Calculated properties

With DFT-PBEsol, we obtain for Pb2Al2MnRe [P-4m2] (on the lattice of ReMnAl2Sn2) a N(E) within ~0.2 eV of EF of 0.362 states/eV per atom, a spin polarization P close to the Fermi level of -35.23 % and a highest spin magnetic moment among all atomic sites of 2.658 Bohr magnetons.
Calculations on NiPd2HfSi4 [Pm] with DFT-PBEsol yield a N(E) within ~0.2 eV of EF of 0.482 states/eV per atom.
Calculations on Cd2SSe [R-3m] (+0.8% biaxial strain in the (0001) plane) with PBE+D3 (remark: doubtful: the average over energy may be far from the value at the Fermi level itself, and can even change the other way) yield a N(E) within ~0.2 eV of EF of 0.107 states/eV per atom.
Calculations on CoPdOTe [R3m] (on the lattice of PdCoOSe) with DFT-PBEsol yield a N(E) within ~0.2 eV of EF of 0.644 states/eV per atom, a mean Fermi velocity ⟨vF⟩ of 2.595 10⁵ m/s, a spin polarization P close to the Fermi level of 2.07 % and a highest spin magnetic moment among all atomic sites of 1.260 Bohr magnetons.
Calculations on IrPd5GeSi2 [Amm2] (+3% biaxial strain in the (010) plane) with DFT (r2SCAN) yield a N(E) within ~0.2 eV of EF of 0.323 states/eV per atom, an energy difference ΔE with respect to the unstrained lattice of 11.99 meV/atom and a mean in-plane stress σ∥ (positive = tensile) of 4.650 GPa.
With DFT (r2SCAN), we obtain for SnGe [P6_3/mmc] a N(E) within ~0.2 eV of EF of 0.496 states/eV per atom, a mean Fermi velocity ⟨vF⟩ of 10.18 10⁵ m/s, a GH of 20.91 GPa, a modulus of elasticity (Hill average) of 56.11 GPa, an energy relative to wurtzite of 258.4 meV/atom and a VRH Poisson's ratio of 0.342.
With optB88-vdW, we obtain for 1T-PtSe2 [P-3m1] (-1% biaxial strain in the (0001) plane) (remark: doubtful: it relaxed to a cell whose proportions differ from the given one's by over 8%) a N(E) within ~0.2 eV of EF of 0.124 states/eV per atom, an energy difference ΔE with respect to the unstrained lattice of 1.703 meV/atom and a mean in-plane stress σ∥ (positive = tensile) of -1.483 GPa.
With DFT-PBE, we obtain for 3R-NiAgO2 [R-3m] a N(E) within ~0.2 eV of EF of 0.486 states/eV per atom, a mean Fermi velocity ⟨vF⟩ of 2.328 10⁵ m/s, a spin polarization P close to the Fermi level of 86.05 % and a highest spin magnetic moment among all atomic sites of 0.782 Bohr magnetons. As measured, NiAgO2 (2H delafossite, charge-ordered tripled cell, P6322) has an ordered moment of 1.552 μB (for Ni, 4 K, neutron powder diffraction).
With revTPSS, we obtain for FeSrCO2 [P4/mmm] (-4.5% uniaxial strain along [001], other dimensions held) a N(E) within ~0.2 eV of EF of 0.323 states/eV per atom, a spin polarization P close to the Fermi level of -6.52 % and a highest spin magnetic moment among all atomic sites of 1.848 Bohr magnetons.
With r2SCAN+D3(BJ), we obtain for BaCaBi2Sb2 [Cm] a N(E) within ~0.2 eV of EF of 0.450 states/eV per atom.
Calculations on CdZrO2Se [P4/mmm] (on the lattice of CdTiO2Se) with DFT-PBE (remark: doubtful: a control may not isolate what it is meant to, or may not be quite as described) yield a N(E) within ~0.2 eV of EF of 0.238 states/eV per atom.
Calculations on B32 AlLi (+2% uniaxial strain along [001]) with WC yield a N(E) within ~0.2 eV of EF of 0.171 states/eV per atom and a mean Fermi velocity ⟨vF⟩ of 5.781 10⁵ m/s.
With DFT-PBEsol, we obtain for LiCs2AsBr6 [P4/mmm] a N(E) within ~0.2 eV of EF of 0.216 states/eV per atom.
With DFT (LDA), we obtain for PtHfSSe3 [P3m1] (+4.5% shear strain between [11-20] and [0001]) a N(E) within ~0.2 eV of EF of 0.139 states/eV per atom.
Calculations on SnLi4SiP4 [Amm2] with DFT-PBE yield a N(E) within ~0.2 eV of EF of 0.215 states/eV per atom.
Calculations on SnAg [P6_3/mmc] with WC yield a N(E) within ~0.2 eV of EF of 0.366 states/eV per atom.